DFT results

Q: What does PET-MAD-S 1.6 (machine-learned potential) give for SnSi5 [P3m1, no. 156]?
A: The volume per atom is 22.4 A^3/atom.

Task: estimate the PBE+D3(BJ) result for NbWMo2S8 [Pmm2] (-3% biaxial strain in the (010) plane).
Answer: volume per atom 16.7 A^3/atom

Task: estimate the GGA-PBEsol result for Ba3Hf3Al2 [P-4m2, no. 115] (at 1.5 GPa).
Answer: volume per atom 26.8 A^3/atom

Experiment gives AgAlS2 (P3m1) a volume of 18.14 Å³/atom (diffraction).
Task: estimate the GGA-PBEsol result for AgAlS2 [Pm].
Answer: volume per atom 19.1 A^3/atom

Task: estimate the r²SCAN result for TiNbRu2 [Fm-3m, no. 225] (at 15 GPa).
Answer: volume per atom 14.3 A^3/atom

Task: estimate the MACE-MPA-0 (machine-learned potential) result for Fe3Ag3Sb2 [P4mm, no. 99].
Answer: volume per atom 17.2 A^3/atom

Q: What does SevenNet-0 (machine-learned potential) give for WTi2VO8 [C222, no. 21] (+2.4% uniaxial strain along [010]) (remark: doubtful: it relaxed to a cell whose proportions differ from the given one's by over 8%)?
A: The volume per atom is 12.4 A^3/atom.

Q: What does WC give for Ca2ZrTiO6 [Amm2, no. 38] (remark: doubtful: it relaxed to a cell whose proportions differ from the given one's by over 8%)?
A: The volume per atom is 12.9 A^3/atom.

Task: estimate the GGA-PBEsol result for InGaAsSb [R3m, no. 160] (+3% biaxial strain in the (10-10) plane).
Answer: volume per atom 29.5 A^3/atom

Task: estimate the GGA-PBEsol result for GaHfN2F [P-6m2, no. 187].
Answer: volume per atom 12.0 A^3/atom

Task: estimate the GGA-PBE result for wurtzite manganese mononitride.
Answer: volume per atom 10.0 A^3/atom

Task: estimate the GGA-PBEsol result for Hf2WSiC4 [P3m1, no. 156] (at 4 GPa).
Answer: volume per atom 13.2 A^3/atom

Task: estimate the AM05 result for PtPdGeSi [P21/m, no. 11].
Answer: volume per atom 15.5 A^3/atom

Q: What does PET-MAD-S 1.6+D3(BJ) (machine-learned potential) give for In4AlP5 [R3m, no. 160]?
A: The volume per atom is 24.3 A^3/atom.

Task: estimate the GGA-PBEsol result for WCrB8 [C2/m, no. 12].
Answer: volume per atom 7.9 A^3/atom

Task: estimate the MACE-MPA-0 (machine-learned potential) result for Ag3Cu3Sn2 [Pmm2, no. 25] (-0.5% biaxial strain in the (001) plane).
Answer: volume per atom 17.0 A^3/atom

Task: estimate the vdW-DF-C09 result for PbSnSb2 [R3m, no. 160].
Answer: volume per atom 40.0 A^3/atom

Measurements on ZrSiO4 (I41/amd) find a volume of 10.93 Å³/atom (diffraction).
Q: What does MACE-MPA-0 (machine-learned potential) give for zirconium silicate (ZrSiO4) [Cmmm, no. 65]?
A: The volume per atom is 10.5 A^3/atom.

Task: estimate the PET-MAD-S 1.6 (machine-learned potential) result for InAl3P4 [Pm, no. 6].
Answer: volume per atom 21.8 A^3/atom

Experiment gives unstrained RbF (Fm-3m) a volume of 22.43 Å³/atom (diffraction).
Q: What does PET-MAD-S 1.6 (machine-learned potential) give for rocksalt rubidium fluoride [Fm-3m, no. 225] (-3% biaxial strain in the (110) plane)?
A: The volume per atom is 21.6 A^3/atom.

Q: What does PET-OMat-S (machine-learned potential) give for Cu2In2SSe3 [C2, no. 5]?
A: The volume per atom is 24.4 A^3/atom.

Q: What does GGA-PBE give for ZrSi4CGe4 [Imm2, no. 44]?
A: The volume per atom is 20.4 A^3/atom.

Task: estimate the GGA-PBE result for WMoN2 [P-3m1, no. 164].
Answer: volume per atom 10.2 A^3/atom

Q: What does PET-MAD-S 1.6 (machine-learned potential) give for TiSi7C8 [P3m1, no. 156]?
A: The volume per atom is 10.7 A^3/atom.

When WC (P-6m2) is measured, the volume is 10.38 Å³/atom (300 K, diffraction).
Task: estimate the BLYP result for hexagonal tungsten carbide [P-6m2, no. 187].
Answer: volume per atom 11.0 A^3/atom

Q: What does PET-OMAD-S (machine-learned potential) give for Sn5Si7 [P3m1, no. 156] (-0.8% biaxial strain in the (10-10) plane)?
A: The volume per atom is 25.3 A^3/atom.

As measured, SiO2 (P43212) has a volume of 14.11 Å³/atom (10 K, diffraction).
Q: What does PET-OMat-S (machine-learned potential) give for alpha-cristobalite SiO2 [P43212]?
A: The volume per atom is 15.3 A^3/atom.

Q: What does PET-OMat-S (machine-learned potential) give for NaBiTe2 [R3m, no. 160] (remark: doubtful: it relaxed to a cell whose proportions differ from the given one's by over 8%)?
A: The volume per atom is 43.8 A^3/atom.

Q: What does GGA-PBE give for Ti2NBr [P-6m2, no. 187] (-2% biaxial strain in the (0001) plane)?
A: The volume per atom is 13.3 A^3/atom.

Q: What does PBE+D3(BJ) give for Al2NP [P3m1, no. 156]?
A: The volume per atom is 13.5 A^3/atom.

Task: estimate the LDA result for GaB5N3P3 [P3m1, no. 156] (at 3 GPa).
Answer: volume per atom 9.3 A^3/atom

Q: What does rev-vdW-DF2 give for PbSiCSn [R3m]?
A: The volume per atom is 20.9 A^3/atom.